{"formula": "ZrV6Mn2", "sg": "C2/m", "xc": "PBEsol", "volume [Å³/atom]": 13.2}
{"formula": "PbGeS2O8", "sg": "R-3m", "xc": "HSE06", "volume [Å³/atom]": 12.6}
{"formula": "HgMg4S2Te3", "sg": "R3m", "xc": "r²SCAN", "volume [Å³/atom]": 29.3}
{"formula": "Ge7Si", "sg": "Cm", "case": "+2.25% uniaxial strain along [100]", "xc": "LDA", "volume [Å³/atom]": 22.5}
{"formula": "MgGa6Al", "sg": "P4/mmm", "case": "at 5 GPa", "xc": "HSEsol", "volume [Å³/atom]": 16.2}
{"formula": "tungsten mononitride", "sg": "Pnma", "xc": "PBEsol", "volume [Å³/atom]": 10.0, "experimental value": "WN (P-6m2): volume 10.23 Å³/atom (diffraction)"}
{"formula": "Si2PN3", "sg": "P21", "xc": "r²SCAN", "volume [Å³/atom]": 10.8}
{"formula": "PdPbI6", "sg": "R-3m", "case": "+1.5% biaxial strain in the (0001) plane", "xc": "PET-MAD-S 1.6 (machine-learned potential)", "volume [Å³/atom]": 41.7}
{"formula": "LiFeS2", "sg": "I-42d", "xc": "HSE06", "volume [Å³/atom]": 20.0}
{"formula": "Sn5Si3", "sg": "P-4m2", "xc": "PBEsol", "volume [Å³/atom]": 28.6}
{"formula": "HgGaAlSe3Te", "sg": "P1", "xc": "LDA", "volume [Å³/atom]": 26.2}
{"formula": "BaPbTi2O6", "sg": "Amm2", "case": "+0.8% uniaxial strain along [010]", "xc": "PBEsol", "volume [Å³/atom]": 12.6}
{"formula": "ScZr3Cu4", "sg": "I4/mmm", "case": "I4/mmm order with 42% unlike pairs", "xc": "PET-OMat-S (machine-learned potential)", "volume [Å³/atom]": 17.4}
{"formula": "Mn3Co4Ge", "sg": "Cmcm", "xc": "PET-OMat-S (machine-learned potential)", "volume [Å³/atom]": 11.6}
{"formula": "UWB4", "sg": "Cmmm", "case": "+3% biaxial strain in the (001) plane", "xc": "PBEsol", "volume [Å³/atom]": 10.5}
{"formula": "TaNbW6", "sg": "P4/mmm", "case": "+2% biaxial strain in the (001) plane", "xc": "r²SCAN", "volume [Å³/atom]": 16.8}